At the optB88-vdW level, trigonal TiSe2 (P-3m1, trigonal) (at the lattice parameters of HfSe2) shows a calculated band gap Eg of 0.00 eV. Experiment gives unstrained TiSe2 (1T, normal state (1x1x1), P-3m1) a band gap of 0.08 eV (300 K, ARPES).

At the PBEsol level, orthorhombic CrW2CN2 (Amm2, orthorhombic) shows a formation energy of -0.35 eV per atom.

At the MACE-MPA-0 (machine-learned potential) level, orthorhombic TiSi2O6 (C222, orthorhombic) (C222 ordering, 33% unlike pairs) shows a formation energy of -3.01 eV per atom.

According to PBEsol, tetragonal CdTe (I-4m2, tetragonal) (at the lattice parameters of HgTe) (remark: doubtful: the k-mesh, or the interpolation on it, may be too coarse) has an average nearest-neighbour interatomic distance of 3.042 Å and an average distance from the Cd site to its 6 nearest neighbors of 3.054 Å.

According to PBEsol, CdZnO2 (P3m1) (+1.5% biaxial strain in the (10-10) plane, other dimensions held) has a strain energy Es of 4.762 meV atom⁻¹ and an average of the two in-plane principal stresses (tension taken as positive) of 3.809 GPa.

According to LDA, trigonal GaB5N5As (P3m1, trigonal) has a calculated band gap Eg of 0.00 eV.

According to PBE, Cd3Zn2O5 (R-3m) (+2% uniaxial strain along [0001], other dimensions held) has an average nearest-neighbour interatomic distance of 2.281 Å, a minimum first-shell coordination distance d_min of Cd of 2.370 Å and a d_max from Cd to its first coordination shell of 2.388 Å.

At the HSE06@PBE level, wurtzite CdSe (P63mc, hexagonal) shows a calculated band gap Eg of 1.44 eV. Measurements on CdSe (P63mc) find a band gap of 1.7 eV (hexagonal).